Computed values

According to DFT (PBEsol), the (010) surface of Ti2SnGeO8 (space group Immm) (9.8 Å film) has an ionization energy of 7.47 eV.
According to DFT-LDA, a sheet of PtSnMoSe6 (space group R3) (1 layer) (remark: doubtful) has an ionization energy of 5.45 eV.
According to SCAN, a sheet of FePTe3 has an ionization energy of 5.26 eV.
At the PW91 level, a (110)-oriented surface of orthorhombic ordered GaP0.5As0.5 (space group Pmc2_1, No. 26) (10.3 Å thick film) shows an ionization energy of 5.14 eV.
According to PBE+D3(BJ), a (11-20)-oriented surface of rhombohedral AlBiO3 (space group R-3, No. 148) (5.0 Å thick film) has an ionization energy of 5.95 eV.
According to HSE06@PBE, an atomically thin sheet of 2H-WS2 (space group P6_3/mmc, No. 194) (layer count 4) has an ionization energy of 5.36 eV. When WS2 (R3m) is measured, the ionisation energy is 5.74 eV (film, 1 layer).
According to HSE06 hybrid DFT, a (11-20)-oriented surface of trigonal MgHg2S2Se (space group P3m1, No. 156) (4.2 Å thick film) has an ionization energy of 6.61 eV.
According to PBE+D3, an atomically thin sheet of tetragonal Ge2CO2 (space group I-4m2, No. 119) (layer count 2) has an ionization energy of 7.60 eV.
At the PBE+D3(BJ) level, a sheet of 2H-SnS2 (space group P-3m1) (1 layer) shows an ionization energy of 6.74 eV. Experimentally, SnS2 (P-3m1) has an ionisation energy of 6.44 eV (single crystal, 300 K, slight surface contamination, possible band bending, XPS).
According to DFT (PBEsol), a neutral Zr_I center in a sheet of ZrPI (36-site supercell) (remark: doubtful) has an ionization energy of 5.17 eV.
At the r2SCAN meta-GGA level, a (11-20)-oriented surface of alpha-NaFeO2-type KBiS2 (6.2 Å thick film) shows an ionization energy of 4.33 eV.
According to DFT-LDA, a (11-20)-oriented surface of trigonal In3NP2 (space group P3m1, No. 156) (5.9 Å thick film) has an ionization energy of 5.22 eV.